With PET-MAD-S 1.6 (machine-learned potential), we obtain for NaAsF4 in Cmmm a lowest q = 0 optical phonon frequency ν_opt (minus sign if imaginary) of -315.8 cm⁻¹.
Calculations on zinc-blende InP in F-43m (+2% biaxial strain in the (001) plane, other dimensions held) with HSE yield a computed Eg^dir of 1.023 eV. In experiments on unstrained InP (cubic, F-43m), the band gap is 1.34 eV (293 K).
Calculations on CuAlTe2 in P3m1 (at 2 GPa) with r2SCAN+D3(BJ) yield an atomic volume of 26 Å³ per atom.
Calculations on GdNbO4 in #141 with HSE yield a computed energy gap of 5.6 eV. Experimentally, GdNbO4 (monoclinic fergusonite, C2/c) has a band gap of 4.93 eV (powder, UV-vis diffuse reflectance).
With r²SCAN, we obtain for Au2In6Sn in #164 (P-3m1 ordered phase, 33% dissimilar pairs) an atomic volume of 26 Å³ per atom.
Calculations on TiWMoC2 in R3m with GGA-PBEsol yield an electronic DOS in a window of about ±0.2 eV centered on the Fermi energy of 0.665 states/eV per atom.
Calculations on FeSnS3 in R3m with r2SCAN+rVV10 (remark: not the ground state) yield a net magnetization of 0.3 μB/atom.
With GGA-PBE, we obtain for a sheet of GeBiSbTe4 (remark: doubtful) an electron affinity (EA) of 4.9 eV.
With r2SCAN+rVV10, we obtain for Mo2ReS6 in #156 (under 2 GPa) (remark: doubtful) a net magnetization of 0.1 μB/atom.
Calculations on InAlAsSb in #25 with GGA-PBE yield a G_Hill of 27.01 GPa and an E_Hill of 68.37 GPa.
With GGA-PBEsol, we obtain for PbZnSeTe in #160 a hole conductivity effective mass (directional harmonic mean) of 0.355 m₀.
With CHGNet 0.3.0 (machine-learned potential), we obtain for Ga2Al2P3As in #38 an atomic volume of 21 Å³ per atom.
Calculations on BN in #42 ((010) plane strained biaxially by +3%) with HSE03 yield a computed Eg^dir of 5.409 eV. Measurements on BN (hexagonal (layered), P63/mmc) find a smallest direct gap of 6.42 eV (film, 300 K, photocurrent excitation spectroscopy).
Calculations on Co3InPbS2 in #166 ((0001) plane strained biaxially by -1.5%) with GGA-PBEsol yield a unit-cell parameter a of 5.215 Å, a c-axis lattice parameter of 13.59 Å, a ρ of 8.759 g cm⁻³, a nearest-neighbor distance averaged over all atoms of 2.288 Å, a minimum first-shell coordination distance d_min of Co of 2.137 Å and a maximum first-shell bond length around cobalt of 2.137 Å.
Calculations on Ni2HfTiO6 in #146 ((0001) plane strained biaxially by +1.6%) with r²SCAN yield a net magnetization of 0.4 μB/atom.
Calculations on Mo4S5Te3 in #6 with PET-MAD-S 1.6+D3(BJ) (machine-learned potential) yield an atomic volume of 21 Å³ per atom.
With GGA-PBEsol, we obtain for LiBiHf2O6 in #123 (remark: doubtful: it includes the strain energy of another functional's geometry) an E_f of -2.6 eV per atom.
With PBE+D3(BJ), we obtain for SnPtS4 in #10 ((100) plane strained biaxially by +1%) an atomic volume of 20 Å³ per atom.
With GGA-PBE, we obtain for Y2CrNi5 in #160 a largest atomic spin magnetic moment of 2.760 μB.
Calculations on MgBi2SnO6 in #146 with MACE-MPA-0 (machine-learned potential) (remark: without LO-TO splitting) yield an ω_max(Γ) of 582 cm⁻¹.
Calculations on Cd2Zn2S3Se in #156 with MACE-MPA-0 (machine-learned potential) (remark: without LO-TO splitting) yield an ω_max(Γ) of 302 cm⁻¹.
With PW91, we obtain for In6P3As2Sb in #156 an atomic volume of 29 Å³ per atom.
With GGA-PBEsol, we obtain for wurtzite AlP in P63mc a lowest q = 0 optical phonon frequency ν_opt (minus sign if imaginary) of 99.10 cm⁻¹.
Calculations on Nb2TiVO8 in #47 with PET-OMat-S (machine-learned potential) yield a G_Hill of 82.52 GPa, an E_Hill of 217.6 GPa, a Voigt-Reuss-Hill Poisson ratio ν_VRH of 0.319, a longitudinal sound velocity vl (polycrystalline) of 7.924 km s⁻¹, a S-wave velocity of the polycrystalline material of 4.088 km s⁻¹ and an elastic-constant Debye temperature TD of 602.6 K.
With AM05, we obtain for WO2 in P42/mnm (on the lattice of HfO2) an electronic DOS in a window of about ±0.2 eV centered on the Fermi energy of 0.849 states/eV per atom.
Calculations on WMo3S8 in #25 ((010) plane strained biaxially by -1%) with HSE06@PBE yield a computed energy gap of 1.3 eV.
Calculations on baddeleyite-type NbNO with PBE0@PBE yield a computed Eg^dir of 3.815 eV. Measurements on NbNO (P21/c) find a band gap of 2.1 eV (film).
Calculations on CaCu2P2 in #139 with r²SCAN yield an electronic DOS in a window of about ±0.2 eV centered on the Fermi energy of 0.262 states/eV per atom.
With GGA-PBEsol, we obtain for AlB2N2P in #156 (remark: without LO-TO splitting) an ω_max(Γ) of 980 cm⁻¹.
Calculations on a sheet of TaS2 (+1.2% equibiaxial in-plane strain) with GGA-PBEsol yield an electronic DOS in a window of about ±0.2 eV centered on the Fermi energy of 0.746 states/eV per atom, an E_strain of 4.454 meV atom⁻¹ and an average in-plane stress (tensile positive) of 1.885 N/m.
With PET-MAD-S 1.6 (machine-learned potential), we obtain for BaSrHfZrO6 in #166 (uniaxial [1-100] strain of +2%, laterally clamped) an E_strain of 4.921 meV atom⁻¹ and a uniaxial tensile stress (negative in compression) of 5.398 GPa.
With MACE-MPA-0 (machine-learned potential), we obtain for HgBa2CuO4 in #123 ((001) plane strained biaxially by -1.5%) an E_strain of 4.097 meV atom⁻¹ and a mean in-plane stress σ∥ (positive = tensile) of -2.354 GPa.